Computed values

Calculations on GaCdAgSe3 [Cm] with HSE06 yield a mean atomic volume of 26.5 Å³ per atom.
With PET-OMAD-S (machine-learned potential), we obtain for MoWSi2C4 [P3m1] a mean atomic volume of 11.5 Å³ per atom.
Calculations on KAgZn3S2O2 [Cm] with PBEsol yield a mean atomic volume of 16.5 Å³ per atom.
Calculations on In3AuBa [I4mm] with HSE06 yield a mean atomic volume of 28.0 Å³ per atom.
With PET-OMat-S (machine-learned potential), we obtain for CaY2Ru [P4/mmm] a mean atomic volume of 28.3 Å³ per atom.
Calculations on CdZn4S3Te2 [R3m] (-1.5% biaxial strain in the (11-20) plane) with PBEsol yield a mean atomic volume of 23.3 Å³ per atom.
Calculations on KNaSe [F-43m] with r2SCAN yield a mean atomic volume of 32.4 Å³ per atom. In experiments on KNaSe (Pnma), the volume is 28.00 Å³/atom (diffraction).
Calculations on SnPbS2 [R-3m] with CHGNet 0.3.0 (machine-learned potential) yield a mean atomic volume of 26.1 Å³ per atom.